Crystal & Space group & Case & Theory & Remark & Result & measured \\
\hline
MgCo6Si2Ge4 & P-6m2, #187 & - & DFT (PBEsol) & - & formation energy -0.4 eV atom⁻¹ & - \\
(110) Ti surface & Fm-3m, #225 & 12.9 Å thick film & DFT (PBE) & - & density of states within about 0.2 eV of the Fermi energy 1.567 states/eV per atom & - \\
(001) LiAlO2 surface & P4_12_12, #92 & 7.8 Å thick film & DFT (PBE) & doubtful: it includes the strain energy of another functional's geometry & specific surface energy 1.6 J m-2 & - \\
NbMoCN & P3m1 & W substituting for Nb, 1 in 9 & WC & - & density of states within about 0.4 eV of the Fermi energy 0.307 states/eV per atom & - \\
(10-10) AuAg surface & R-3m, #166 & 6.8 Å thick film & DFT (PBE) & - & vacuum work function 4.7 eV & - \\
(11-20) InAlBAs3 surface & P3m1, #156 & 7.9 Å thick film & WC & - & ionization potential 5.0 eV & - \\
(110) TiVC2 surface & P4/mmm, #123 & 12.6 Å thick film & DFT (PBE) & - & vacuum work function 4.1 eV & - \\
(111) fcc Pd surface & - & 13.7 Å thick film & DFT (r2SCAN) & - & vacuum work function 5.2 eV & work function = 5.55 eV ((111) face) \\
GaAl3As4 & Amm2, #38 & Sn(Ga) defect, substituted fraction x = 1/8 & DFT (r2SCAN) & - & lattice parameter a 4.022 Å; unit cell dimension b 8.046 Å; c 11.39 Å; average nearest-neighbor distance at the 4-coordinate dopant site 2.618 Å; per-atom volume change ΔV/V0 0.816 % & - \\
(110) Li2GeO3 surface & Cmc2_1, #36 & 14.3 Å thick film & SevenNet-l3i5 (machine-learned potential) & - & specific surface energy 0.9 J m-2 & - \\
Sc4GaAl3N8 & Pm, #6 & neutral V(N) defect (next to 2 Ga and 4 Sc), 32-atom simulation cell & RPBE & doubtful & total magnetic moment per cell 0.330 μB; largest local spin magnetic moment μ_spin 0.051 μB & - \\
(010) WMo surface & Cmmm, #65 & 11.2 Å thick film & DFT (PBE) & - & vacuum work function 4.6 eV & - \\
CsVF4 & P-62m, #189 & - & PET-OMat-S (machine-learned potential) & - & VRH shear modulus G 15.13 GPa; Young's modulus (Voigt–Reuss–Hill average) 38.34 GPa; C11 39.74 GPa; C12 14.34 GPa; C13 10.64 GPa; C33 118.7 GPa & - \\
Si7Ge & P-43m, #215 & neutral V(Ge) defect, supercell size: 32 atoms, chemical potential limit: Si-rich & DFT (PBE) & - & defect formation enthalpy ΔHf 3.7 eV & - \\
ZnSiO3 & C2/m & neutral Si vacancy, 30-atom cell & DFT (PBE) & - & average outward displacement of the defect's nearest neighbors 0.185 Å; max. displacement of host atoms 0.745 Å & - \\
In7GaN8 & P3m1, #156 & Pb(In) defect (site 5 of 7), 14.3% Pb doping & DFT (PBE) & - & calculated HOMO-LUMO gap 0.000 eV & - \\
SnSi2N4 & Pm & - & DFT (PBEsol) & - & static εr 11 & - \\
WMoSe4 & Pmma, #51 & nanosheet, 1 monolayer & DFT (PBE) & - & calculated Eg 1.5 eV & Mo0.5W0.5Se2 (monolayer, P63/mmc): optical gap = 1.57 eV (monolayer, 300 K, photoluminescence) \\
(110) CoCu3 surface & Pmmm, #47 & 8.1 Å thick film & DFT (PBEsol) & - & vacuum work function 5.0 eV & - \\
(100) TiZrO4 surface & P-42_1m, #113 & 7.2 Å thick film & DFT (PBE) & - & specific surface energy 0.8 J m-2 & - \\
(11-20) wurtzite ZnTe surface & - & 8.5 Å thick film & DFT (PBE) & - & calculated Eg 2.2 eV & ZnTe (P63mc): optical gap = 3.13 eV (nanostructure, 1.5 nm, (11-20) face, UV-Vis absorption) \\
Ge2SSe & P2_1/m, #11 & nanosheet, 3-layer stack & DFT (LDA) & - & ionization potential 4.9 eV & Ge2SSe (alloy, Pnma): ionisation energy = 5.6 eV (XPS) \\
(100) TiSiO4 surface & Cmmm, #65 & 6.3 Å thick film & PBEsol+U & - & calculated min. direct gap 3.652 eV & - \\
MnPdGe & P-62m, #189 & - & DFT (LDA) & - & volume per atom 14 A^3/atom & volume = 15.17 Å³/atom (diffraction) \\
(100) Ga4AlP5 surface & Imm2, #44 & 3.9 Å thick film & revPBE & - & ionization potential 5.7 eV & - \\
(11-20) GaAlN2 surface & P3m1, #156 & 9.4 Å thick film & HSE06@PBE & - & EA 3.1 eV & - \\
BaZn2Sn2 & P4/nmm & - & PET-OMat-S (machine-learned potential) & - & volume per atom 26 A^3/atom & volume = 24.92 Å³/atom (diffraction) \\
bcc Fe & Im-3m, #229 & Ti(Fe) defect, substituted fraction x = 1/32 & DFT (PBE) & doubtful & density of states within about 0.4 eV of the Fermi energy 0.890 states/eV per atom; electron spin polarization in an energy window around EF 28.02 %; total magnetic moment per cell 65.93 μB; largest local spin magnetic moment μ_spin 2.373 μB & - \\
CrOCl & Pmmn, #59 & nanosheet, 2-layer stack & rev-vdW-DF2 & - & harmonic average of the effective mass of holes over crystal directions 0.629 m_0; largest local spin magnetic moment μ_spin 2.832 μB & - \\
PbFe2ZrO6 & R3, #146 & - & DFT (PBE) & not the ground state & largest local spin magnetic moment μ_spin 3.679 μB & - \\
monoclinic ZrO2 & P21/c & (100) surface, 15.2 Å film & MACE-MPA-0 (machine-learned potential) & - & specific surface energy 1.3 J m-2 & ZrO2 (monoclinic, P21/c): mean surface energy = 2.9 J/m² (surface enthalpy, hydrated surface, averaged over facets, calorimetry on nanoparticles) \\
KLiBi2Al2Ta2O12 & I4mm, #107 & - & DFT (PBE) & doubtful: the cell and its end members may not have kept one structure & mixing energy relative to KBiAlTaO6 and LiBiAlTaO6 in the P4mm structure -2.266 meV atom⁻¹ & - \\